Computed values

monoclinic ordered Mg$_{0.25}$Cd$_{0.25}$Zn$_{0.5}$S (#8) was studied in HISS, where its theoretical minimum direct energy gap equals 3.577 eV.
Within M06-SX, HgCd3Se3Te (P3m1) is found to have a theoretical minimum direct energy gap of 0.540 eV.
In the lab, unstrained Ta2O5 (Amm2) shows a band gap of 4.0 eV (powder, diffuse reflectance). Within HSE06 hybrid DFT, B-Ta2O5 (C2/c) (-0.5% biaxial strain in the (001) plane) is found to have a theoretical minimum direct energy gap of 4.984 eV.
Within DD-r2SCANH, tetragonal ordered Sn$_{0.75}$Ge$_{0.25}$O$_{2}$ (#115) (at 10 GPa) is found to have a theoretical minimum direct energy gap of 5.475 eV.
tetragonal CsLiHgTe$_{2}$ (#119) was studied in HSE06 hybrid DFT, where its theoretical minimum direct energy gap equals 1.510 eV.
Within TPSS, cubic TiPtSi (#216) (at 6 GPa) is found to have a theoretical minimum direct energy gap of 1.866 eV.
tetragonal K$_{2}$MgGeTe$_{4}$ (#121) was studied in HISS, where its theoretical minimum direct energy gap equals 1.853 eV.
Within HSE06 hybrid DFT, triclinic Cd$_{2}$SiSeS$_{3}$ (#1) is found to have a theoretical minimum direct energy gap of 3.016 eV.
rhombohedral ordered Cs$_{0.5}$K$_{0.5}$F (#166) was studied in PBEsol+D3(BJ), where its theoretical minimum direct energy gap equals 6.120 eV.
orthorhombic Cs$_{3}$NbO$_{2}$S$_{2}$ (#44) was studied in PBEsol+U, where its theoretical minimum direct energy gap equals 3.204 eV.
Experiment gives In0.5Ga0.5N (alloy, wurtzite, P63mc) a band gap of 1.75 eV (film, 295 K, optical absorption). trigonal ordered In$_{0.5}$Ga$_{0.5}$N (#156) was studied in GGA-PBEsol, where its theoretical minimum direct energy gap equals 0.303 eV.
Ag3As11 (Cm) (+2% biaxial strain in the (001) plane, other dimensions held) was studied in EV93, where its theoretical minimum direct energy gap equals 0.972 eV.
rhombohedral AuInS$_{2}$ (#166) (+2% uniaxial strain along [0001], other dimensions held) was studied in GGA-PBEsol, where its theoretical minimum direct energy gap equals 0.716 eV.
Within HSE06+D3, 1T-HfS$_{2}$ (#164) (at 8 GPa) is found to have a theoretical minimum direct energy gap of 2.279 eV.
Within HISS, monoclinic Cs$_{2}$KLa$_{3}$Te$_{6}$ (#12) (on the lattice of Cs2KAc3Te6) is found to have a theoretical minimum direct energy gap of 2.852 eV.
Within HSE06 hybrid DFT, tetragonal Mg$_{3}$BN$_{3}$ (#123) (+2% biaxial strain in the (001) plane) is found to have a theoretical minimum direct energy gap of 1.292 eV.
Within HSE06 hybrid DFT, hexagonal Na$_{3}$Sr$_{3}$AsSb$_{2}$ (#189) (at 1.5 GPa) is found to have a theoretical minimum direct energy gap of 1.781 eV.
Within CAM-B3LYP, trigonal HfSnS$_{4}$ (#164) (+1.5% biaxial strain in the (0001) plane, other dimensions held) is found to have a theoretical minimum direct energy gap of 5.469 eV.
half-Heusler ZrRhBi was studied in GW (G0W0@PBEsol), where its theoretical minimum direct energy gap equals 1.349 eV.
RbLi₂Bi (R3̄m) was studied in WC, where its theoretical minimum direct energy gap equals 0.146 eV.
Within PBEsol0, orthorhombic ordered Mg$_{0.25}$Cd$_{0.75}$S$_{0.25}$Te$_{0.75}$ (#38) (on the lattice of MgZn3STe3) is found to have a theoretical minimum direct energy gap of 2.375 eV.
In experiments on SiC (cubic, F-43m) at ambient pressure, the smallest direct gap is 6.0 eV (300 K). Within GFN1-xTB (tight binding), orthorhombic SiC (#58) (at 3 GPa) is found to have a theoretical minimum direct energy gap of 1.919 eV.
monoclinic KTl$_{2}$InBr$_{4}$ (#10) (-2.4% biaxial strain in the (100) plane, other dimensions held) was studied in HSE06 hybrid DFT, where its theoretical minimum direct energy gap equals 2.235 eV.
rhombohedral MgAl$_{2}$Te$_{4}$ (#166) was studied in DFT-LDA, where its theoretical minimum direct energy gap equals 0.478 eV.
SrPdF6 (Fm-3m) (+2% biaxial strain in the (001) plane) was studied in HSE06 hybrid DFT, where its theoretical minimum direct energy gap equals 4.457 eV, its E(ε) − E(0) equals 4.649 meV per atom and its average in-plane stress (σ$_{xx}$ + σ$_{yy}$)/2 (tensile > 0) equals 2.304 GPa.
Within GFN1-xTB (tight binding), tetragonal B$_{3}$N$_{2}$As (#119) (+0.75% uniaxial strain along [110]) is found to have a theoretical minimum direct energy gap of 3.374 eV.
rhombohedral LiAlS$_{2}$ (#166) was studied in AM05, where its theoretical minimum direct energy gap equals 2.510 eV.
Ca5B3O9F (Cm) (-0.75% uniaxial strain along [010]) was studied in r2SCAN meta-GGA, where its theoretical minimum direct energy gap equals 4.907 eV.
monoclinic ordered Al$_{0.5}$In$_{1.5}$GeS (#5) (on the lattice of AlIn3Si2S2) was studied in evGW@r2SCAN, where its theoretical minimum direct energy gap equals 1.353 eV.
tetragonal ordered Sr$_{0.75}$Ca$_{0.25}$Br$_{2}$ (#139) (+3% uniaxial strain along [001], other dimensions held) was studied in B1WC, where its theoretical minimum direct energy gap equals 5.049 eV.
rhombohedral Rb$_{2}$FCl (#166) (on the lattice of Cs2FCl) was studied in DFT-LDA, where its theoretical minimum direct energy gap equals 4.299 eV.
Sr2AuSb (Fm-3m) was studied in HSE06 hybrid DFT, where its theoretical minimum direct energy gap equals 0.982 eV.